Simulation summary

Crystal  Space group  measured  Theory  Remark  Formation energy [eV per atom]
In2GaAl2Sb5  R3m  -  r²SCAN+D3(BJ)-ATM  -  -0.20
Pd1 Pt1 Ti2  #65  -  TM  doubtful: it includes the strain energy of another functional's geometry  -0.69
Be1 Ga2 N4 Si1  #121  -  PET-OMAD-S (machine-learned potential)  -  -0.95
Al3 Mn2 Ru1  #123  -  r2SCAN meta-GGA  doubtful  -0.47
Ge1 P1 Sr1 Zn2  #107  -  DFT (PBEsol)  -  -0.44
BaAg2GeSSe3  P1  -  DFT (PBEsol)  -  -0.72
Pd1 Ta1  #129  -  MS-PBEl  -  -0.39
Al1 As3 In2  #8  -  DFT (PBEsol)  -  -0.05
Mo6 Ta1  #166  -  HSE06 hybrid DFT  -  -0.09
Zr2Cu2Si2AsP  P4mm  -  AM05  -  -0.76
Au3 Pd1  #25  Au3 Pd1 (alloy, Fm-3m): formation enthalpy -32 kJ/mol (298 K, direct reaction calorimetry)  LDA+SOC  doubtful: it includes the strain energy of another functional's geometry  -0.02
Cd1 Se3 Te1 Zn3  #25  -  DFT-LDA  -  -0.56